DFT results

[r²SCAN+rVV10] C8H6Br2N2S [#29]: closest C–H contact distance = 1.08 Å, closest C–N contact distance = 1.31 Å, closest C–S contact distance = 1.70 Å, closest C–Br contact distance = 1.98 Å
[r²SCAN+rVV10] Tl3Tm2BiSe6 [#12]: cell volume per atom = 28.3 Å^3/atom
[r²SCAN+U] HgNiCoF6 [P-31c]: magnetisation μ_0M = 0.099 T
[r²SCAN+U+rVV10 shifted to the HSE06 gap] NaCa2MnCl8 [#10]: 589 nm refractive index for polarization 31° off the c-axis = 1.72, index of refraction for b-polarized light (589 nm) = 2.00, principal refractive index at 589 nm (32° from a) = 2.02
[r²SCAN] KLa5S8 [#82]: ab-plane hole mass = 0.98 m_0, m_h* along c = 12 m_0
[r²SCAN+rVV10 shifted to the HSE06 gap] MgBe2Te3 [#9]: direct absorption onset at α = 1 μm⁻¹ = 3.79 eV, theoretical onset–gap separation (E_onset − E_gap) = 1.03 eV, direct absorption onset at α = 10 μm⁻¹ = 4.31 eV, direct absorption coefficient at 589 nm = 0.00 per μm, ideal solar cell efficiency for a 0.5 μm thick absorber with direct absorption only = 0.5 %
[r²SCAN+U+rVV10 shifted to the HSE06 gap] KSnVCl6 [#149]: n_∞ = 1.94, optical permittivity ε_opt = 3.77, refractive index n (λ = 589 nm) = 1.37, long-wavelength birefringence = 0.213, 589 nm birefringence = 0.652, direct absorption onset at α = 1 μm⁻¹ = 1.76 eV
[r²SCAN] irarsite (IrAsS) [#198]: closest As–S contact distance = 2.31 Å, closest Ir–S contact distance = 2.42 Å
[r²SCAN] PrSn2 [#65]: ⟨V_Bader⟩(Pr) = 22.6 Å³, ⟨V_Bader⟩(Sn) = 31.6 Å³
[r²SCAN] SrRuO3 [#11]: largest magnetic moment from the spin density integrated over an atomic sphere = 0.97 Bohr magnetons; vs lab value: SrRuO3 (Pnma): ordered moment 1.4 μB (for Ru, neutron powder diffraction)
[r²SCAN+rVV10 shifted to the HSE06 gap] Cs2FeTiS4 [#70]: n (E ∥ a, λ = 589 nm) = 2.94, index of refraction for b-polarized light (589 nm) = 2.04, n (E ∥ c, λ = 589 nm) = 2.00
[r²SCAN] Pd8Sn2Se [#12]: plasma frequency ω_p = 4.09 eV, rms electron group velocity at E_F = 5.12 ×10⁵ m/s, product of resistivity and mean free path = 16.7 ×10⁻¹⁶ Ω m², minimum plasma frequency = 2.54 eV, maximum plasma energy ħω_p = 5.60 eV, electrical resistivity times electron mean free path (ρ·λ) for transport along the best axis = 10.0 ×10⁻¹⁶ Ω m²
[r²SCAN] HfFeCoSi2 [I-4m2]: density of states at the Fermi energy including spin-orbit interaction = 0.47 per eV per atom, binding energy per atom relative to free atoms (SOC included) = 5.49 eV atom⁻¹
[r²SCAN] Ba6Mn5OS15 [#20]: bandgap pressure coefficient α_P = -9.0 meV/GPa, theoretical slope of E_g versus the natural logarithm of volume = 0.45 eV, theoretical volume deformation potential of the minimum direct band gap = 0.91 eV, relative change in magnetic moment per unit volumetric strain, (dM/M)/(dV/V) = 0.42, K = 49.8 GPa
[r²SCAN+rVV10] RbNa2LiCl4 [Cmcm]: energy separation between the two highest valence bands = 0.00 eV
[r²SCAN] AuIn [#62]: absorptive part of the interband relative permittivity at 0.5 eV = 103, absorptive part of the interband relative permittivity at 0.75 eV = 78, absorptive part of the interband relative permittivity at 1 eV = 52, absorptive part of the interband relative permittivity at 1.25 eV = 42, absorptive part of the interband relative permittivity at 1.5 eV = 36, absorptive part of the interband relative permittivity at 2 eV = 20
[r²SCAN+rVV10] Rb2MnZr3S8 [#160]: electron mass m* in the basal (ab) plane = 0.70 m_0, c-axis electron effective mass = 28 m_0
[r²SCAN] Sr3Pd4Ga2 [#12]: perceptual lightness L* = 79, color coordinate a* = 2, b* (CIELAB color) = 9, CIELAB chroma = 10
[r²SCAN+U] GaCrMoO6 [P42nm]: AFM ordering temperature (T_N) = 17 K, T_MFA = 21 K, Curie–Weiss temperature = -13 K, spin-wave bandwidth = 4.1 meV, largest spin-wave velocity = 1.5 km s⁻¹
[r²SCAN] RbGe [I41/acd]: main component V_zz of the EFG tensor at Ge = -2.62 ×10²¹ V/m², Ge-site field-gradient asymmetry parameter = 0.66, Ge quadrupolar coupling magnitude = 12.4 MHz, highest nuclear quadrupole resonance frequency of germanium = 2.00 MHz
[r²SCAN] Rb2EuNb2O7 [I4/mmm]: net magnetic moment μ = 0.00 Bohr magnetons per atom
[r²SCAN + spin-orbit coupling] LiVO2(TeO3) [#19]: spin splitting ΔE_VB = 0.00 meV, SOC-induced conduction-band spin splitting = 17 meV
[r²SCAN] Y2Mn17C2 [P1]: magnetisation μ_0M = 0.12 T, spin polarisation at the Fermi level = 1 %
[r²SCAN] LiTaOsGe [#216]: cell volume per atom = 14.3 Å^3/atom
[r²SCAN] Ca5Rh2Sn [#140]: density of states at the Fermi level = 0.34 per eV per atom
[r²SCAN] BaSrCa2In4 [#166]: average Ba Bader charge = 1.04 e, average Sr Bader charge = 1.26 e, average Ca Bader charge = 1.33 e, average In Bader charge = -1.24 e
[r²SCAN] Tb4Ni11In20 [C2/m]: cell volume per atom = 18.8 Å^3/atom
[r²SCAN+rVV10] K4V2S7 [#12]: electron effective mass = 3.00 m_0
[HSE06 + spin-orbit coupling] Cu2SnS3 [#9]: electron effective mass along the lightest direction = 0.13 m_0, electron effective mass along the heaviest direction = 0.15 m_0, electron density-of-states effective mass = 0.13 m_0, conduction band effective density of states N_c at room temperature = 1.1e+18 cm⁻³, m_h* = 0.56 m_0, hole effective mass along the lightest direction = 0.24 m_0; vs lab value: Cu2SnS3 (phase not stated): hole mass 1.8 m_e
[r²SCAN] Fe2Ni3Rh4 [#12]: Fe local moment = 3.23 Bohr magnetons
[r²SCAN] CsHSi2O5 [#62]: occupation n_5p per Cs atom = 6.0, centroid of the occupied Cs 5p PDOS (E_VBM = 0) = -5.68 eV, occupation n_1s per H atom = 0.4, centroid of the occupied H 1s PDOS (E_VBM = 0) = -5.88 eV, occupation n_3p per Si atom = 0.9, centroid of the occupied Si 3p PDOS (E_VBM = 0) = -4.59 eV
[r²SCAN] Y5Pt2In [#140]: 11 component of the elastic stiffness tensor in Voigt notation = 84.8 GPa, 12 component of the elastic stiffness tensor in Voigt notation = 69.7 GPa, 13 component of the elastic stiffness tensor in Voigt notation = 50.3 GPa, 33 component of the elastic stiffness tensor in Voigt notation = 85.9 GPa, 44 component of the elastic stiffness tensor in Voigt notation = 27.0 GPa, 66 component of the elastic stiffness tensor in Voigt notation = 28.3 GPa